{"compound": "GaBAs2", "space_group": "Aem2", "method": "r2SCAN+rVV10", "volume [Å³/atom]": 22.2}
{"compound": "PbGeAs2", "space_group": "I-42d", "system": "at 3 gigapascals", "method": "TM", "remark": "doubtful: it relaxed to a cell whose proportions differ from the given one's by over 8%", "volume [Å³/atom]": 23.4}
{"compound": "Ta2RuPt", "space_group": "Cmmm", "system": "[001] axis strained uniaxially by -0.8%", "method": "GGA-PBEsol", "volume [Å³/atom]": 15.7}
{"compound": "wurtzite-kesterite Cu2ZnSiS4", "experiment": "Cu2ZnSiS4 (Pmn21): volume 18.26 Å³/atom (296 K, diffraction)", "method": "HSE06", "volume [Å³/atom]": 18.4}
{"compound": "MgRhNiIn", "space_group": "F-43m", "method": "HSE06", "volume [Å³/atom]": 15.0}
{"compound": "K2BaIrO5", "space_group": "Immm", "system": "at 6 gigapascals", "method": "r²SCAN", "volume [Å³/atom]": 14.9}
{"compound": "HfNb5WN7", "space_group": "I4mm", "method": "MACE-MPA-0 (machine-learned potential)", "volume [Å³/atom]": 11.1}
{"compound": "BaVO2H", "space_group": "P4/mmm", "method": "r²SCAN", "volume [Å³/atom]": 12.5}
{"compound": "MgSc2Ge2", "space_group": "P4/mbm", "method": "r²SCAN", "volume [Å³/atom]": 19.3}
{"compound": "Ge4Si7C", "space_group": "P3m1", "system": "+1.5% biaxial strain in the (0001) plane", "method": "GGA-PBEsol", "volume [Å³/atom]": 19.8}
{"compound": "SrSbAsO6", "space_group": "P312", "method": "LDA", "volume [Å³/atom]": 13.2}
{"compound": "α-Mg2C3", "system": "biaxially strained by -1% in the (001) plane", "method": "r²SCAN", "volume [Å³/atom]": 12.3}
{"compound": "In4Ga4Se7Te", "space_group": "P3m1", "method": "r2SCAN+D3(BJ)", "volume [Å³/atom]": 27.7}
{"compound": "CrCo", "space_group": "Pnma", "method": "mBEEF", "volume [Å³/atom]": 10.3}
{"compound": "Hg2Zn2Se3Te", "space_group": "C2", "method": "GGA-PBEsol", "volume [Å³/atom]": 26.8}
{"compound": "MgNi2Ga", "space_group": "P4/mmm", "method": "MACE-MPA-0 (machine-learned potential)", "volume [Å³/atom]": 13.2}